DFT results

strontium selenogallate [Ama2, orthorhombic] was studied in HSE06 hybrid DFT, where its calculated least direct gap equals 3.20 eV.

CdYLiAs2 [P3m1, trigonal] was studied in HSE06 hybrid DFT, where its calculated least direct gap equals 1.54 eV.

Within r2SCAN meta-GGA, Sn3Mg3K2O10 [C2/m, monoclinic] (non-spin-polarized) is found to have a calculated band gap of 2.92 eV.

ReSmBa2O6 [Fm-3m, cubic] was studied in GGA-PBE, where its energy of formation equals -2.59 eV per atom.

Within r2SCAN meta-GGA, TmAgF4 [Pmn21] is found to have a volume of 12.9 Å³ per atom.

Within r2SCAN meta-GGA, Y2CaI6 [C2/m, monoclinic] is found to have an energy of formation of -1.59 eV per atom.

Within r²SCAN+rVV10, TlBaSnSbTe5 [Cmc21] is found to have an energy of formation of -0.64 eV per atom.

CoMoO5P [C2/c, monoclinic] was studied in r2SCAN meta-GGA, where its volume equals 11.7 Å³ per atom.

CaNaP [P4/nmm, tetragonal] was studied in r2SCAN meta-GGA, where its volume equals 22.8 Å³ per atom.

Within r²SCAN+rVV10, PbNa2I4 [C2/m, monoclinic] is found to have a net moment of 0.00 μB per atom.

YbCaAs [I4/mmm, tetragonal] was studied in r2SCAN meta-GGA, where its volume equals 26.4 Å³ per atom.

Within r²SCAN+rVV10, Lu2CI2 [R-3m, rhombohedral] is found to have a volume of 25.1 Å³ per atom.

RbSiF5 [I4/mmm, tetragonal] was studied in r²SCAN+rVV10, where its density equals 3.41 g/cm³, its energy above competing phases equals 53 meV/atom and its cohesive energy equals 4.83 eV/atom.

ordered Cs0.5Rb0.5SnI3 [Fm-3m, cubic] was studied in HSEsol, where its net moment equals 0.00 μB per atom.

YbZnSn [P63mc] was studied in r2SCAN meta-GGA, where its volume equals 22.8 Å³ per atom. When YbZnSn (P63mc) is measured, the volume is 23.32 Å³/atom (diffraction).

WCuO2F4 [Amm2, orthorhombic] was studied in a learned potential, which relaxed it where DFT didn't, where its volume, as a learned potential alone relaxes it equals 15.69 Å³ per atom, its formation energy, as a learned potential alone relaxes it equals -2.143 eV per atom and its energy above rivals, as a learned potential alone relaxes it equals 92 meV per atom.

Within r2SCAN meta-GGA, CoScS [Pnma] is found to have an energy of formation of -1.02 eV per atom.

Within r²SCAN+rVV10, ReVO6 [P1, triclinic] is found to have a volume of 12.7 Å³ per atom.

Within r2SCAN meta-GGA, ordered MnSe0.5S0.5 [P4mm, tetragonal] is found to have a density of 4.01 g/cm³, an energy above competing phases of 66 meV/atom and a cohesive energy of 3.95 eV/atom.

Within r²SCAN+D4, LuO(NO3) [Pcca] is found to have an energy of formation of -1.83 eV per atom.

Ac2TeI4 [C2/m, monoclinic] was studied in DD-r²SCANH with spin-orbit coupling, where its excess of the least direct gap over the band gap by DD-r2SCANH equals 0.22 eV.

ThSbTe [I4/mmm, tetragonal] was studied in r²SCAN+rVV10, where its volume equals 29.8 Å³ per atom.

RbP2N3S [Pma2, orthorhombic] was studied in r²SCAN+rVV10, where its volume equals 15.7 Å³ per atom.

TbIrPt2Ge4 [C2/m] was studied in r2SCAN meta-GGA, where its energy of formation equals -0.62 eV per atom.

Within r2SCAN meta-GGA, bismuth ruthenate pyrochlore is found to have a net moment of 0.00 μB per atom.

calcite-type InBO3 [R-3c] was studied in r²SCAN+rVV10, where its shear modulus equals 78 GPa and its Young's modulus equals 204 GPa.

Within r2SCAN meta-GGA, NiFe2Ti3Ge3 [Amm2, orthorhombic] is found to have an energy of formation of -0.56 eV per atom.

Y2C12Te3 [P-3] was studied in r²SCAN+rVV10, where its energy of formation equals -0.46 eV per atom.

Sc2ClF5 [Cmmm, orthorhombic] was studied in r²SCAN+rVV10, where its energy of formation equals -3.96 eV per atom.

corundum-type titanium(III) oxide [R-3c, rhombohedral] was studied in r2SCAN meta-GGA, where its volume equals 10.3 Å³ per atom. As measured, it has a volume of 10.44 Å³/atom (diffraction).

Within HSE06 hybrid DFT, SnRb2Te3 [C2/m, monoclinic] is found to have a calculated least direct gap of 1.53 eV.

Re2SnO6 [C2/m, monoclinic] was studied in r2SCAN meta-GGA, where its density equals 9.86 g/cm³, its energy above competing phases equals 51 meV/atom and its cohesive energy equals 5.60 eV/atom.